Computed values

PBE gives cubic Ni₂AuSn (space group Fm-3m, No. 225) a minimum optical phonon frequency ω_min at the Γ point (imaginary modes negative) of 126.5 cm-1.
revPBE gives Nb_{V} in orthorhombic VWN₂ (space group Pmm2, No. 25) (substituted fraction x = 1/8) a DOS within ~0.4 eV of E_F of 0.443 states/eV per atom.
LDA gives trigonal ordered Ga₀.₅Al₀.₅Sb₀.₇₅P₀.₂₅ (space group P3m1, No. 156) (remark: doubtful: it includes the strain energy of another functional's geometry) a formation energy per atom of -0.18 eV/atom.
LDA gives orthorhombic TiWAl₄ (space group Amm2, No. 38) (remark: doubtful: it includes the strain energy of another functional's geometry) a formation energy per atom of -0.21 eV/atom.
LDA gives the rhombohedral FePdSi₄ (11-20) surface (space group R-3m, No. 166) (7.5 Å thick film) a DOS within ~0.2 eV of E_F of 0.554 states/eV per atom.
rVV10 predicts that the (010) surface of Mg2CdO3 (space group Immm) (8.9 Å film) (remark: doubtful: it includes the strain energy of another functional's geometry) has a specific surface energy of 0.82 J/m².
r2SCAN predicts that the hexagonal ScY₂AlO₆ (11-20) surface (space group P-6m2, No. 187) (7.1 Å thick film) has a CBM depth below vacuum of 1.60 eV.
PBE predicts that a sheet of Ge₄H (F substitution at the outermost H sites) has a CBM depth below vacuum of 6.77 eV.
PBEsol gives Ga3AsSb2 (space group Imm2) a mean atomic volume of 26.5 Å^3/atom.
PBEsol predicts that hexagonal PbHfSi₃O₉ (space group P-6c2, No. 188) has a formation energy per atom of -2.82 eV/atom.
As measured, Mg3As2 (Pn-3m) has a = 6.1 Å (diffraction). As measured, Mg3As2 (phase not stated) has a density of 3.148 g/cm³ (298 K). PBEsol predicts that cubic magnesium arsenide (space group Pn-3m, No. 224) has a D_calc of 3.160 g/cm3, a mean nearest-neighbour (NN) spacing of 2.669 Å, a lattice parameter along the a axis of 6.163 Å and a mean bond length at the As site for 6-fold coordination of 2.669 Å.
As measured, AgInTe2 (chalcopyrite, I-42d) has a band gap of 0.96 eV. PBE predicts that AgInTe2 (space group P-4m2) has a computed energy gap of 0.00 eV.
PBE predicts that HfIrSi2 (space group Pmn21) has a mean atomic volume of 15.4 Å^3/atom.
HSE06@PBE predicts that a sheet of monoclinic ordered W₀.₅Mo₀.₅S₂ (space group Cm, No. 8) (1-layer slab) has a CBM depth below vacuum of 3.57 eV.
When CeSi (Pnma) is measured, a = 8.3, b = 3.955, c = 5.952 Å (diffraction, on the paper's own axes) and the density is 5.67 g/cm³ (X-ray density). PBEsol gives orthorhombic cerium monosilicide (space group Pnma, No. 62) a lattice parameter along the a axis of 8.106 Å, a unit-cell parameter b of 3.835 Å, a lattice constant c of 5.730 Å, a D_calc of 6.272 g/cm3, a mean nearest-neighbour (NN) spacing of 2.721 Å and a minimum distance between any two atoms of 2.452 Å.
PBEsol gives triclinic RbAgIn₂Br₈ (space group P-1, No. 2) a formation energy per atom of -1.00 eV/atom.
PBEsol predicts that monoclinic ZrSn₂GeSi₂N₈ (space group Pm, No. 6) has a computed energy gap of 1.35 eV.
PBE predicts that the gamma′-TaCo₃ (111) surface (4.2 Å thick film) has a specific surface energy of 2.65 J/m².
SCAN gives cubic Hf₄C₃N (space group Pm-3m, No. 221) a mean atomic volume of 12.0 Å^3/atom.
Measurements on W0.75Mo0.25S2 (alloy, P63/mmc) find an optical gap of 1.9 eV (1 layer, reflectance contrast at room temperature). GFN1-xTB (tight binding) gives V_{S}⁰ (site 4 of 4) in orthorhombic ordered W₀.₇₅Mo₀.₂₅S₂ (space group Pmm2, No. 25) (24-atom simulation cell) a computed widest band gap in the vicinity of the Fermi level of 0.248 eV and a computed highest occupied to lowest unoccupied eigenvalue gap of 0.248 eV.
PBE gives the (11-20) surface of GeMg2Se3 (space group P-3m1) (5.9 Å film) an E_vac − E_F of 4.38 eV.
Measurements on bulk SiC (β (cubic, diamond-type), F-43m) find a band gap of 2.2 eV. HSE06@PBE predicts that the (110) surface of 3C-SiC (space group F-43m) (9.2 Å film, hydrogen-capped) has a computed energy gap of 2.97 eV.
PBEsol+D3(BJ) gives a sheet of β-gallium selenide (space group P6₃/mmc, No. 194) (1-layer slab) an energy of cleavage of 0.48 J/m².
Experiment gives CdSe (P63mc) a volume of 28.05 Å³/atom (diffraction). bond-order (force field) predicts that zinc-blende CdSe (space group F-43m) has a mean atomic volume of 27.6 Å^3/atom.
GFN1-xTB (tight binding) gives monoclinic ordered In₀.₅Al₀.₂₅Ga₀.₂₅P (space group Cm, No. 8) an arithmetic mean of the Voigt and Reuss shear moduli of 32.12 GPa, a VRH Young's modulus of 83.77 GPa, a ΔH_mix relative to InGaP₂ (Cm) and InAlP₂ (Cm) of -17.30 meV/atom, a VRH Poisson's ratio of 0.304, a calculated Vickers hardness (empirical relation) of 4.851 GPa and a longitudinal acoustic velocity (polycrystalline average) of 5.389 km/s.
r2SCAN predicts that rhombohedral AuInO₂ (space group R-3m, No. 166) has a formation energy per atom of -1.20 eV/atom.
Measurements on SrHfO3 (monoclinic) find a formation enthalpy of -1783.6 kJ/mol (298 K). WC predicts that tetragonal SrHfO3 (space group I4/mcm) (remark: doubtful: it includes the strain energy of another functional's geometry) has a formation energy per atom of -3.41 eV/atom.
PBE gives Siᵢ⁰ in orthorhombic ordered Si₀.₅Ge₀.₅ (space group Pmma, No. 51) (32-atom cell, Si-rich growth conditions) a defect formation energy of 3.76 eV.
PBEsol gives PtAgCuIn (space group Pmmm) a DOS within ~0.4 eV of E_F of 0.356 states/eV per atom.
PBE predicts that the cubic MnV (110) surface (space group Pm-3m, No. 221) (6.0 Å thick film) (remark: doubtful) has an E_vac − E_F of 4.78 eV.
PBEsol gives hexagonal LiAg₃ (space group P6₃/mmc, No. 194) (ε_biaxial = +3%, strain plane (0001)) a DOS within ~0.4 eV of E_F of 0.295 states/eV per atom.
PBEsol predicts that Clᵢ⁰ in rocksalt rubidium chloride (space group Fm-3m, No. 225) (32-atom simulation cell) has a displacement d_max of the most displaced host atom of 0.291 Å.